DFT results

We ran PET-MAD-S 1.6 (machine-learned potential) on Ta2TiCo9 (P-3m1) (-3% biaxial strain in the (0001) plane) and found that its volume is 11 Å³/atom.
When LaInN (lanthanum indium nitride) (P4/nmm) is calculated with MACE-MPA-0 (machine-learned potential), the volume is 30 Å³/atom.
When TiPtNi2 intermetallic (P4/mmm) is calculated with LDA, the volume is 12 Å³/atom.
We ran BEEF-vdW on ordered ScOI0.75Br0.25 (Cm) and found that its volume is 23 Å³/atom.
When Ti2Rh2Co3Ni intermetallic (Fmmm) (uniaxial strain ε = +2.4% along [001]) is calculated with HSE06, the volume is 12 Å³/atom.
When ordered In0.25Al0.75As0.25Sb0.75 (P3m1) is calculated with r²SCAN+SOC, the volume is 29 Å³/atom.
We ran PBEsol on Hf2Mo intermetallic (Cmcm) (uniaxial strain ε = +1% along [010]) and found that its volume is 19 Å³/atom.
We ran BEEF-vdW on SnSb2Te4 (R-3m) (+1.2% biaxial strain in the (0001) plane) and found that its volume is 35 Å³/atom. When unstrained SnSb2Te4 (R-3m) is measured, the volume is 31.94 Å³/atom (diffraction).
When LaAuZnSb2 (lanthanum gold zinc antimonide) (P3m1) is calculated with PET-OMat-S (machine-learned potential), the volume is 28 Å³/atom.
We ran r2SCAN on LaInSi2 (lanthanum indium silicide) (P-3m1) and found that its volume is 24 Å³/atom.
When Pt2CuAg5 intermetallic (I4/mmm) is calculated with HSE06, the volume is 16 Å³/atom.
We ran SCAN+rVV10 on AlBNP (Pmc2_1) (+3% (100) biaxial strain) and found that its volume is 12 Å³/atom.
When PtP2 (platinum diphosphide) (C2/c) is calculated with r2SCAN, the volume is 17 Å³/atom. As measured, PtP2 (Pa-3) has a volume of 15.40 Å³/atom (diffraction).
We ran HSE06 on BaLaIr2Ge6 (barium lanthanum iridium germanide) (Amm2) and found that its volume is 20 Å³/atom.
We ran PBEsol on La2NiGa (P4/mmm) and found that its volume is 23 Å³/atom.
When Ta2VCo2Mo intermetallic (C2/m) is calculated with PET-OMat-S (machine-learned potential), the volume is 14 Å³/atom.
We ran TM on Li3NbO4 (lithium orthoniobate) (I4/mmm) (+0.75% (110) biaxial strain) and found that its volume is 9 Å³/atom. In experiments on unstrained Li3NbO4 (C2/m), the volume is 9.39 Å³/atom (20 K, diffraction).
When PbHgS2 (lead mercury sulfide) (C2/m) is calculated with rVV10, the volume is 25 Å³/atom.
When ordered In0.2Al0.8N (Imm2) is calculated with PBEsol, the volume is 11 Å³/atom.
We ran r2SCAN on Nb3Ni intermetallic (Pm-3n) and found that its volume is 16 Å³/atom.
When dolomite MgCaC2O6 (R-3) (uniaxial strain ε = +1% along [0001]) is calculated with r2SCAN, the volume is 11 Å³/atom. When unstrained MgCaC2O6 (R-3) is measured, the volume is 10.71 Å³/atom (diffraction).
When MgIn2Se4 (magnesium indium selenide) (I-42m) is calculated with WC, the volume is 28 Å³/atom.
We ran PET-OMAD-S+D3(BJ) (machine-learned potential) on LaBr2I (R-3m) and found that its volume is 32 Å³/atom.
When NbMo5PtAl (Pmm2) is calculated with PET-MAD-S 1.6 (machine-learned potential), the volume is 16 Å³/atom.
We ran r2SCAN on Cu2GeSSe2 (Cmc2_1) and found that its volume is 20 Å³/atom.
When AlB2-type YB2 (P6/mmm) is calculated with MACE-MPA-0 (machine-learned potential), the volume is 12 Å³/atom. Measurements on it find a volume of 11.98 Å³/atom (diffraction).
When MoRu4Co intermetallic (R3) (+0.8% (0001) biaxial strain) is calculated with HSE06, the volume is 13 Å³/atom.
When SnSc4N2S (P-6m2) is calculated with r²SCAN+SOC, the volume is 16 Å³/atom.
We ran rVV10 on h-boron nitride (P6_3/mmc) (uniaxial strain ε = +1.5% along [1-100]) and found that its volume is 9 Å³/atom. When unstrained BN (P63/mmc) is measured, the volume is 9.04 Å³/atom (diffraction).
When Ga3PAs2 (P63mc) is calculated with r2SCAN, the volume is 22 Å³/atom.
When CoPt8 intermetallic (I4/mmm) (+0.75% (001) biaxial strain) is calculated with MEAM (force field), the volume is 15 Å³/atom.
We ran r²SCAN+D3(BJ) on InCl2Br (Cm) and found that its volume is 28 Å³/atom.